DFT (r2SCAN) predicts that the Rb2LiRhH6 (11-20) surface (P-3m1) (11.8 Å thick film) has an ionisation energy of 4.38 eV.
DFT (r2SCAN) predicts that Mg incorporated on the Co sublattice in Co2ZrSi2 (I4/mmm) (substituted fraction x = 1/10) has a D(E) averaged from about 0.4 eV below to about 0.4 eV above E_F of 0.520 states/eV per atom.
hybrid DFT (HSE06) gives the Rb2CuVS4 (0 1 0) surface (Fddd) (13.2 Å thick film) a theoretical E_gap of 1.81 eV.
DFT (r2SCAN) gives In substituting for Mg (site 2 of 4) in Mg7ZnO8 (R-3m) (14.3% In) a unit-cell edge length a of 3.012 Å, a c of 60.52 Å, an average distance from the dopant site to its 6 nearest neighbors of 2.412 Å and a relative change in mean atomic volume of 6.503 %.
r2SCAN+SOC predicts that neutral interstitial Ga in GaB4P5 (R3m) (40 atoms/cell) (remark: doubtful: the average over energy may be far from the value at the Fermi level itself, and can even change the other way) has a D(E) averaged from about 0.4 eV below to about 0.4 eV above E_F of 0.070 states/eV per atom.
DFT (r2SCAN) gives a neutral N vacancy defect (site 4 of 6) in Zr2Ti3NbN6 (Pmm2) (48 atoms/cell) a D(E) averaged from about 0.4 eV below to about 0.4 eV above E_F of 0.393 states/eV per atom.
DFT (LDA) gives a two-dimensional crystal of ordered PtSe1.5Te0.5 (C2/m) (layer count 1) an ionisation energy of 5.29 eV.
r2SCAN+SOC predicts that Re substituting for Cu in Cu2O (Pn-3m) (1 in 16) has a substitution energy of 3.44 eV.
r2SCAN+rVV10 gives MoOBr4 (P1) a conduction-band effective mass of 0.81 m_e.
DFT (r2SCAN) gives Ge substituting for Ga in SrIn6Ga2 (P4/mmm) (1 in 8) a unit-cell edge length a of 4.523 Å, a c of 11.29 Å, an average distance from the dopant site to its nearest neighbor of 2.480 Å and a relative change in mean atomic volume of 0.412 %.
r2SCAN+D3(BJ) predicts that Bi incorporated on the Mo sublattice (site 2 of 2) in TiMo2S6 (Cm) (substituted fraction x = 1/6) has a D(E) averaged from about 0.4 eV below to about 0.4 eV above E_F of 0.327 states/eV per atom.
PET-MAD-S 1.6 (machine-learned potential) gives the (11-20) surface of SrCaAu2Zn2 (P-3m1) (9.0 Å film) an E_surf of 0.80 J m⁻².
r2SCAN+D3(BJ) predicts that a two-dimensional crystal of TaWMoSe6 (Cm) (layer count 1) has a cleavage energy of 0.49 J m⁻².
rMS-RPBEl gives the La2Ni2Ga (1 0 0) surface (Cmmm) (7.9 Å thick film) (remark: doubtful: it includes the strain energy of another functional's geometry) an E_surf of 1.08 J m⁻².
hybrid DFT (HSE06) predicts that BaPbAl4O8 (Pm) has a theoretical E_gap of 5.60 eV.
hybrid DFT (HSE06) predicts that a neutral Sc vacancy defect in ScTi2PtN (I4/mcm) (30-atom cell, μ_i = μ_i(pure element)) (remark: doubtful: it includes the strain energy of another functional's geometry) has a defect formation enthalpy ΔH_f of 4.20 eV.
hybrid DFT (HSE06) predicts that Mn incorporated on the Al sublattice in orthorhombic perovskite ScAlO3 (substituted fraction x = 1/8) has a theoretical largest E_g near the Fermi energy of 3.222 eV, a theoretical ε(lowest unoccupied) − ε(highest occupied) of 3.222 eV, a total spin magnetic moment of the cell of 4 μB and a largest on-site spin moment of 3.428 μB.
DFT (r2SCAN) gives the Nb2VWC3 (11-20) surface (R3m) (4.6 Å thick film) a D(E) averaged from about 0.2 eV below to about 0.2 eV above E_F of 0.695 states/eV per atom.
optB88-vdW gives Pb substituting for Ca in BaCaS2 (P63/mmc) (1 in 8) (remark: doubtful: it includes the strain energy of another functional's geometry) a substitution energy of 3.46 eV.
hybrid DFT (HSE06) predicts that SrPtAl6 (P4/mmm) has a theoretical E_gap of 0.00 eV.
hybrid DFT (HSE06) predicts that P substituting for O (3-fold site) in fergusonite LuNbO4 (C2/c) (1 in 16) has a unit-cell edge length a of 7.142 Å, a length of lattice vector b of 11.17 Å, a c of 5.146 Å, an average distance from the dopant site to its nearest neighbor of 2.397 Å and a relative change in mean atomic volume of 5.398 %.
BLYP gives AgInGa2 (P4/mmm) a D(E) averaged from about 0.4 eV below to about 0.4 eV above E_F of 0.365 states/eV per atom.
DFT-PBEsol gives Hf2NiSi2 (C2/m) a ΔH_f of -0.94 eV/atom.
PET-OMat-S (machine-learned potential) predicts that YCuS2 (P212121) has an average volume per atom of 20.1 Å3/atom. In experiments on YCuS2 (Pnma), the volume is 21.06 Å³/atom (diffraction).
r2SCAN+SOC predicts that Ag incorporated on the Pt sublattice in Cu3Au-type Pt3In (substituted fraction x = 1/24) (remark: doubtful: it includes the strain energy of another functional's geometry) has a substitution energy of 0.38 eV.
SevenNet-l3i5 (machine-learned potential) predicts that Sc4SbTe3 (I4/mmm) has a wavenumber of the lowest-lying optical phonon at the Brillouin zone centre (negative if imaginary) of -73.91 cm⁻¹.
DD-PBE0 gives ordered Sn0.0625Ge0.125Si0.8125 (P-42m) a theoretical largest E_g near the Fermi energy of 0.709 eV and a theoretical ε(lowest unoccupied) − ε(highest occupied) of 0.709 eV.
DFT (r2SCAN) predicts that Hf incorporated on the Ca sublattice (15-fold site) in Ca3Cu8Ga3 (P-1) (substituted fraction x = 1/6) has a substitution energy of -0.17 eV.
hybrid DFT (HSE06) predicts that NbFe2 (Fd-3m) has a D(E) averaged from about 0.4 eV below to about 0.4 eV above E_F of 0.662 states/eV per atom, a degree of spin polarisation around E_F of 44.34 % and a largest on-site spin moment of 2.834 μB.
DFT (r2SCAN) gives the NbSe4 (1 0 0) surface (P4/mcc) (5.9 Å thick film) a work function Φ of 4.46 eV.
DFT (r2SCAN) gives SrNi2Ga2 (I4/mmm) a theoretical E_gap of 0.00 eV.
PBEsol+DMFT gives Co3Al2Si (P4/mmm) a long-time d-shell moment in the paramagnet (maximum over sites) of 0.266 μB and an instantaneous d-shell moment (maximum over sites) of 1.326 μB.